DFT results

## rhombohedral PtAu (space group R-3m)
SevenNet-l3i5 (machine-learned potential) results
formation energy: 0.03 eV per atom

## trigonal CdZnS2 (space group P3m1), -1% biaxial strain in the (0001) plane
DFT (LDA) results
average electron effective mass: 0.15 m₀

## tetragonal IrPtNi2Al4 (space group I4mm)
DFT-HSE06 results
formation energy: -0.91 eV per atom

## Ni5CuP (space group P4/mmm)
SevenNet-l3i5 (machine-learned potential) results
volume per atom: 11.4 Å³/atom

## Mn2OsSi (space group F-43m)
OFR2 results
formation energy: -0.33 eV per atom

## monoclinic antimony(III) oxide (space group P2_1/m), at 4 GPa
HSE06+D3(BJ) results
computed lowest direct bandgap: 3.467 eV
measured: Sb2O3 (orthorhombic, Pccn) at ambient pressure: optical gap = 3.3 eV

## tetragonal La2CoIr3B4C2 (space group P4_2/mcm)
BEEF-vdW results
remark: doubtful: it includes the strain energy of another functional's geometry
relative energy vs. C222 ordering: -0.276 meV/atom

## tetragonal Zr8V (space group I4/mmm), +3% biaxial strain in the (001) plane
PBEsol+DMFT results
maximum dynamically screened moment of a d shell in the paramagnetic state: 1.492 Bohr magnetons
largest instantaneous d-electron local moment: 2.373 Bohr magnetons
m*/m_band: 1.433

## orthorhombic AgZnGa2 (space group Cmcm)
DFT-HSE06 results
volume per atom: 18.1 Å³/atom

## monoclinic titanium trisulfide (space group P2_1/m), +3% shear strain between [010] and [001]
GLLB-SC results
computed VBM–CBM gap: 0.69 eV
measured: unstrained TiS3 (P21/m): band gap = 0.9 eV (77 K, photocurrent spectroscopy)

## Ti5In4Ge (space group P4/mmm)
HSEsol results
computed VBM–CBM gap: 0.00 eV

## AgFeSnSe4 (space group Imma)
DFT-PBEsol results
longitudinal wave velocity of the polycrystalline aggregate: 3.962 km s⁻¹
S-wave velocity of the polycrystalline material: 1.893 km s⁻¹
Debye temperature from elastic constants: 226.3 K

## SrMg2Au2Al2 (space group R-3m)
DFT-r2SCAN results
mass per unit volume: 6.167 g/cm3
mean nearest-neighbor separation: 2.791 angstrom
lattice constant a: 4.455 angstrom
unit-cell parameter c: 27.46 angstrom
mean distance between the aluminum site and the 10 closest atoms: 2.997 angstrom

## stannite-type Cu2ZnGeTe4, -0.5% biaxial strain in the (110) plane
DFT-PBEsol results
volume per atom: 26.6 Å³/atom

## KAlO2 (space group Pbca), -1.6% biaxial strain in the (001) plane
r2SCAN+rVV10 results
volume per atom: 13.8 Å³/atom
measured: unstrained KAlO2 (Pbca): volume = 14.35 Å³/atom (300 K, diffraction)

## rhombohedral sodium chloride (space group R3m), -3% biaxial strain in the (11-20) plane
DFT-r2SCAN results
out-of-plane strain normal to (11-20): 4.500 %